Simulation summary

formula	space group	case	theory	remark	result	lab value
CaMg2Bi2	P-3m1, #164	uniaxially strained by +1% along [1-100], zero transverse strain	DFT-PBEsol	-	lowest q = 0 optical phonon frequency ν_opt (minus sign if imaginary) 56.85 1/cm	-
MgLiP	P-62m	-	DFT-PBE	-	elastic stiffness coefficient c13 22.02 GPa; elastic stiffness coefficient c33 148.7 GPa; elastic stiffness coefficient c44 33.54 GPa	-
ordered SnS0.5Te0.5	-	two-dimensional structure	PET-OMat-S (machine-learned potential)	-	lowest q = 0 optical phonon frequency ν_opt (minus sign if imaginary) -99.66 1/cm	-
Sc5In2N7	R-3m	-	MACE-MPA-0 (machine-learned potential)	-	formation enthalpy -1.30 eV per atom	-
LiInO2	Cmmm	-	DFT-PBE	-	cell volume per atom 13.7 Å^3/atom	-
AgIn2	I4/mmm, #139	-	DFT-PBE	-	density 7.916 g/cm³; average distance from each atom to its closest neighbor 3.063 angstrom; cell length a 3.299 angstrom; unit-cell edge length c 13.01 angstrom; mean distance between the silver site and the 12 closest atoms 3.141 angstrom	-
TaSbO5	P1	P1 order with 33% unlike pairs	MACE-MPA-0 (machine-learned potential)	-	cell volume per atom 14.2 Å^3/atom	-
L11 CoPt	R-3m	-4.5% uniaxial strain along [0001], other dimensions held	DFT-PBE	-	magnetic moment 1.04 Bohr magnetons per atom	unstrained CoPt (tetragonal, P4/mmm): saturation moment per atom = 1.18 μB (low temperature)
scheelite-type SrWO4	-	pressurized to 8 GPa	DFT-PBE	without LO-TO splitting	highest optical phonon frequency at Γ 922 1/cm	SrWO4 (I41/a) at ambient pressure: highest zone-centre phonon = 921 cm⁻¹ (room-temperature Raman scattering)
Sr2TiSnO6	I4/m, #87	+2.4% (001) biaxial strain	DFT-HSE06	-	theoretical direct band gap 4.294 eV	-
Ge3Si	P63mc	+1.5% shear strain between [0001] and [1-100]	GFN1-xTB (tight binding)	doubtful: the gap is so narrow that the bands may be crossed or inverted	theoretical band gap 0.02 eV	-
WN	P63mc, #186	-	PET-OMat-S (machine-learned potential)	-	total energy with respect to the WC structure type 36.91 meV atom⁻¹	-
IrS2	Pa-3	-	PW91	-	theoretical band gap 0.00 eV	IrS2 (Pnma): optical gap = 0.9 eV (298 K)
Ca3Pb3Nb4S16	C2/m, #12	-	DFT-PBE	doubtful: it includes the strain energy of another functional's geometry	formation enthalpy -0.95 eV per atom	-
Bi2O3	R-3c	on the lattice of Tl2O3	DFT (LDA)	-	theoretical direct band gap 2.075 eV	unstrained Bi2O3 (β, tetragonal, P-421c): band gap = 2.58 eV
PbCoBO4	Pnma	-	PBE+U	-	magnetic moment 0.00 Bohr magnetons per atom	-
Ga7AlP8	P3m1	-	DFT-PBE	-	theoretical band gap 1.43 eV	-
LiCrSSe	Cm, #8	-	DFT-PBEsol	-	density 4.359 g/cm³; average distance from each atom to its closest neighbor 2.458 angstrom; cell length a 5.991 angstrom; b lattice parameter 3.531 angstrom; unit-cell edge length c 6.122 angstrom; lattice angle β of the conventional cell 90.45 deg	-
Au2PdSn	Fm-3m, #225	-	DFT-r2SCAN	-	density 14.28 g/cm³; average distance from each atom to its closest neighbor 2.859 angstrom; cell length a 6.603 angstrom; mean distance between the palladium site and the 8 closest atoms 2.859 angstrom	-
YInN2	Cmmm, #65	-	DFT-PBEsol	-	density 7.142 g/cm³; average distance from each atom to its closest neighbor 2.341 angstrom; cell length a 6.713 angstrom; b lattice parameter 13.34 angstrom; unit-cell edge length c 4.812 angstrom; mean distance between the yttrium site and the 6 closest atoms 2.389 angstrom	-
HfZrTi2NbN5	Imm2, #44	uniaxial strain ∥ [010]: +2%	DFT-PBEsol	-	cell volume per atom 10.7 Å^3/atom	-
Hf2CrMoN4	P4mm	-	DFT-PBE	not the ground state	magnetic moment 0.40 Bohr magnetons per atom	-
Ga7Te10	R32, #155	pressurized to 6 GPa	DFT-PBEsol	-	electron effective mass m* 0.27 m₀	-
MoSiC2	P3m1	+0.8% biaxial strain in the (0001) plane	PET-OMat-S (machine-learned potential)	-	cell volume per atom 11.7 Å^3/atom	-
cubic perovskite SrSnO3	-	-	rigid-ion Morse (force field)	-	G_Hill 92.96 GPa; Young's modulus E in the Hill approximation 232.5 GPa; elastic stiffness coefficient c11 288.4 GPa; elastic stiffness coefficient c12 88.63 GPa; elastic stiffness coefficient c44 88.63 GPa; Voigt-Reuss-Hill Poisson ratio ν_VRH 0.250	-
LaYGa2S6	P4/mmm, #123	-	DFT-PBEsol	-	cell length a 4.676 angstrom; unit-cell edge length c 9.332 angstrom; density 4.553 g/cm³; average distance from each atom to its closest neighbor 2.519 angstrom	-
GaAl5N5As	P3m1, #156	-	rVV10	-	cell length a 3.117 angstrom; unit-cell edge length c 18.72 angstrom; density 3.685 g/cm³; average distance from each atom to its closest neighbor 1.960 angstrom	-
InGa5N6	Cm	+3% uniaxial strain along [100], other dimensions held	GLLB-SC	-	electron effective mass m* 0.15 m₀	-
Sn2GeS6	-	two-dimensional structure	PET-OMat-S (machine-learned potential)	-	average two-dimensional elastic modulus E_2D 67.48 N/m	-
wurtzite MgTe	P63mc	-	revPBE	-	hole conductivity effective mass (directional harmonic mean) 0.484 m₀	-
YIn2AlN4	I-4m2	-	PET-OMAD-S (machine-learned potential)	-	formation enthalpy -0.58 eV per atom	-
YSc4AlN6	Cm	-	DFT-r2SCAN	-	mean distance between the aluminum site and the 6 closest atoms 2.216 angstrom	-